[hybrid DFT (HSE06)] SrCO₃ (R3m), -1% [1-100] uniaxial strain: lowest optical phonon at the zone centre (negative if imaginary) = 91.44 cm⁻¹
[r2SCAN+D3(BJ)] Cu2SnBr6 (R-3), at 4 GPa (remark: without LO-TO splitting): highest zone-center phonon frequency = 230 cm-1
[PET-OMat-S (machine-learned potential)] CsMgAuS₂ (Cmme): shear modulus (Hill average) = 7.56 GPa, Young's modulus (Hill average) = 20.06 GPa, Poisson's ratio (Hill average) = 0.326, longitudinal speed of sound in a polycrystal = 2.449 km/s, transverse speed of sound in a polycrystal = 1.243 km/s, elastic Debye temperature = 136.0 K
[WC] CoPdSi₄ (R-3m): calculated band gap = 0.0 eV
[DFT-PBEsol] RhCuTe₄ (P2/m), under 4 GPa: density of states within about 0.2 eV of the Fermi level = 0.453 states/eV per atom
[rVV10] H2InIBr4 (P1): volume = 29 Å³/atom
[DFT (r2SCAN)] zinc-blende BP (F-43m), +1% [110] uniaxial strain: volume = 12 Å³/atom; vs experiment: unstrained BP (F-43m): volume 11.77 Å³/atom (diffraction)
[DFT-PBEsol] InGaAlN3 (Cm), -0.8% biaxial strain in the (010) plane: volume = 12 Å³/atom
[optB86b-vdW] IrRu₇ (Fm-3m): density of states within about 0.2 eV of the Fermi level = 0.999 states/eV per atom
[DFT-PBEsol] CaIrPtO₆ (P312): formation energy = -1.2 eV/atom
[DFT-PBEsol] SrCaLa₄In₂N₂ (I4/mmm) (remark: doubtful: the average over energy may be far from the value at the Fermi level itself, and can even change the other way): density of states within about 0.2 eV of the Fermi level = 0.551 states/eV per atom
[DFT (r2SCAN)] SbScO₃ (R3m): shear modulus (Hill average) = 36.53 GPa, Young's modulus (Hill average) = 96.29 GPa, highest zone-centre vibration of the computed cell = 735.2 cm⁻¹, Poisson's ratio (Hill average) = 0.318, longitudinal speed of sound in a polycrystal = 5.339 km/s, transverse speed of sound in a polycrystal = 2.759 km/s
[MACE-MPA-0 (machine-learned potential)] Nb₂GaAl₃ (R-3m): lowest optical phonon at the zone centre (negative if imaginary) = 88.61 cm⁻¹
[hybrid DFT (HSE06)] NaMoTl₂F₆ (Fm-3m), biaxially strained by +1% in the (111) plane (remark: without LO-TO splitting): highest zone-center phonon frequency = 521 cm-1
[DFT (r2SCAN)] Zr6AgGa (Pm-3): calculated band gap = 0.0 eV
[hybrid DFT (HSE06)] InAl₂P₂As (P3m1), cell parameters taken from GaAl₂P₂As: calculated band gap = 1.9 eV